At the DFT-HSE06 level, orthorhombic BaSrLaInO$_5$ in Pnma shows a theoretical smallest direct gap of 4.03 eV.
At the DFT-HSE06 level, orthorhombic Sr$_2$Bi$_2$O$_5$ in Pnma shows a theoretical smallest direct gap of 3.27 eV and a theoretical band gap in the presence of spin-orbit coupling of 3.16 eV.
At the DFT-HSE06 level, zircon-type yttrium orthoarsenate shows a theoretical smallest direct gap of 6.10 eV.
At the DFT-r2SCAN level, trigonal W$_4$Mo$_3$Sb$_4$S$_{14}$ in P$\bar{3}$ shows a theoretical smallest direct gap of 1.08 eV.
According to DFT-HSE06, La5Al3Ge3O18 in P-1 has a theoretical smallest direct gap of 4.90 eV, a D$_{calc}$ of 6.55 g/cc and a decomposition energy (negative if stable) of 69 meV per atom.
At the DFT-HSE06 level, ilmenite-type sodium bismuthate(V) shows a theoretical smallest direct gap of 2.87 eV, a theoretical band gap in the presence of spin-orbit coupling of 2.81 eV, a D$_{calc}$ of 6.47 g/cc and a decomposition energy (negative if stable) of -7 meV per atom. Measurements on it find a band gap of 2.6 eV and a density of 6.5 g/cm³ (given as relative density).
According to DFT-HSE06, tetragonal Na$_2$Zn$_7$Sn$_2$As$_8$ in P4$_2$/nmc has a theoretical smallest direct gap of 0.47 eV.
At the DFT-HSE06 level, orthorhombic W$_2$MoSe$_3$S$_3$ in Cmc2$_1$ shows a theoretical smallest direct gap of 1.51 eV.
At the DFT-HSE06 level, Nd2Se3 in Pnma (remark: 4f levels left out) shows a theoretical smallest direct gap of 0.93 eV. In the lab, Nd2Se3 (I-43d) shows a band gap of 1.6 eV.
At the DFT-HSE06 level, Cs4NbSbS3 in R3m shows a theoretical smallest direct gap of 1.98 eV.
According to DFT-HSE06, Bi2Zr5O13 in P21/c has a theoretical smallest direct gap of 3.57 eV.
At the DFT-HSE06 level, Ag2HgGeTe2S2 in C2 shows a theoretical smallest direct gap of 0.86 eV and a theoretical band gap in the presence of spin-orbit coupling of 0.72 eV.
At the DFT-HSE06 level, hexagonal BaZn(BO$_3$)F in P$\bar{6}$ shows a theoretical smallest direct gap of 6.10 eV and a theoretical band gap in the presence of spin-orbit coupling of 5.46 eV. As measured, it has an optical gap of 5.56 eV (UV cut-off).
At the DFT-HSE06 level, orthorhombic ordered Ac$_2$Te$_{0.5}$Se$_{0.5}$S$_2$ in Pmma shows a theoretical smallest direct gap of 3.13 eV and a theoretical band gap in the presence of spin-orbit coupling of 3.01 eV.
At the DFT-HSE06 level, monoclinic ordered Sn$_{0.25}$Ge$_{0.75}$Se in Pm shows a theoretical smallest direct gap of 1.41 eV and a theoretical band gap in the presence of spin-orbit coupling of 1.14 eV.
At the DFT-HSE06 level, Ag2HgSnTe2S2 in C2 shows a theoretical smallest direct gap of 0.65 eV.